Calculated properties

Within PET-MAD-S 1.6 (machine-learned potential), Ca3F2Br4 (space group I4/mmm) (remark: without LO-TO splitting) is found to have a top zone-centre optical mode of 474 cm^-1.

Within PBEsol, CoPtCu6 (space group P-6m2) is found to have a mass density of 11.15 g/cm3, a mean nearest-neighbour distance of 2.527 Å, a cell length a of 5.125 Å, a lattice parameter c of 4.161 Å and an average distance from the Co site to its 12 nearest neighbors of 2.553 Å.

gallium aluminum antimonide (GaAl2Sb3) (space group P3m1) (+0.8% biaxial strain parallel to (10-10)) was studied in PBE+SOC (remark: doubtful: the gap is so narrow that the bands may be crossed or inverted), where its computed VBM–CBM gap equals 0.13 eV.

Within PBE, ScInAlN3 (space group C2/c) is found to have a hole conductivity effective mass (directional harmonic mean) of 0.553 mₑ and an energy difference ΔE with respect to the Imm2 ordered configuration of 1.428 meV/atom.

BiSb3Te6 (space group R3m) (-1.2% uniaxial deformation along [1-100]) was studied in PBE+D3, where its strain-induced change in total energy equals 0.815 meV/atom and its uniaxial stress (+ tensile, − compressive) equals -0.650 GPa.

Within PBEsol, CdZn9 (space group Amm2) (-1.5% biaxial strain in the (001) plane) (remark: doubtful: the k-mesh, or the interpolation on it, may be too coarse) is found to have a density of states within about 0.2 eV of the Fermi energy of 0.221 states/eV per atom.

Cd5Zn3S8 (space group Cm) was studied in PBE, where its average electron effective mass equals 0.13 mₑ.

Within LAK, tantalum niobium nitride (Ta4NbN5) (space group Amm2) (-3% biaxial strain parallel to (001)) is found to have a density of states within about 0.2 eV of the Fermi energy of 0.022 states/eV per atom, a strain-induced change in total energy of 53.90 meV/atom and an average in-plane stress (σxx + σyy)/2 (tensile > 0) of -26.98 GPa.

Within PBEsol, NbTiSiGe (space group Pmmm) is found to have a volume of 15.6 Å³/atom.

Within rev-vdW-DF2, MoReS2Se2 (space group P-6m2) (-0.75% uniaxial strain along [11-20]) is found to have a density of states within about 0.2 eV of the Fermi energy of 0.372 states/eV per atom.

Within r²SCAN, the Ag-Cu-Sn compound Ag5CuSn2 (space group Pm) (+0.8% biaxial strain parallel to (001)) is found to have a cell length a of 5.108 Å, a b lattice parameter of 4.764 Å, a lattice parameter c of 5.972 Å, a mass density of 9.600 g/cm3, a mean nearest-neighbour distance of 2.884 Å and a minimum first-shell distance around Ag of 2.838 Å.

zirconium tungsten titanium silicide (ZrW2TiSi4) (space group Pm) ([010], [001] shear strain component = +3%) was studied in WC, where its density of states within about 0.2 eV of the Fermi energy equals 0.635 states/eV per atom.

Within rev-vdW-DF2, Pb3Si3C4Ge2 (space group P3m1) (-2% uniaxial strain along [1-100]) is found to have a strain averaged over the two transverse directions of 0.436 %.

Within PBE0@PBE, Ga2PAs (space group P3m1) (in the unit cell of Al2PAs) is found to have a computed smallest valence-to-conduction band gap at the same k-point of 2.221 eV. In the lab, GaP0.5As0.5 (alloy, F-43m) shows a smallest direct gap of 2.04 eV (polycrystal, 1e+17 carriers per cm³, 300 K, electroreflectance).

zirconium hafnium oxide (ZrHf3O8) (space group P-4m2) was studied in PBE (remark: doubtful), where its hole conductivity effective mass (directional harmonic mean) equals 2.185 mₑ.

Within PBEsol, indium aluminum nitride (InAl2N3) (space group Cmc2_1) (+1.5% uniaxial deformation along [001]) is found to have a volume of 12.0 Å³/atom.

Within PBEsol, rock-salt BaS is found to have a volume of 32.1 Å³/atom. As measured, it has a volume of 32.58 Å³/atom (diffraction).

Within SevenNet-l3i5 (machine-learned potential), ruthenium nickel silicide (RuNi3Si4) (space group Pm) is found to have an enthalpy of formation of -0.54 eV/atom.

GaSbO4 (space group P3121) was studied in LDA (remark: doubtful: it includes the strain energy of another functional's geometry), where its enthalpy of formation equals -1.42 eV/atom.

Zr4CN3 (space group Cmmm) (+1% uniaxial deformation along [001]) was studied in LDA, where its density of states within about 0.2 eV of the Fermi energy equals 0.276 states/eV per atom, its strain-induced change in total energy equals 1.421 meV/atom and its uniaxial stress (+ tensile, − compressive) equals 3.927 GPa.

A sheet of In4Se3S was studied in PW91 (remark: doubtful), where its electron affinity equals 4.49 eV.

tantalum vanadium sulfide (Ta3VS10) (space group Pm) was studied in LDA, where its hole conductivity effective mass (directional harmonic mean) equals 1.514 mₑ.

LiCuB2C2 (space group P-3m1) was studied in HSE03, where its computed VBM–CBM gap equals 1.34 eV.

Within PBEsol, the Sr-La compound SrLa (space group Cmmm) (in the unit cell of SrEu) (remark: doubtful) is found to have a density of states within about 0.4 eV of the Fermi energy of 1.829 states/eV per atom.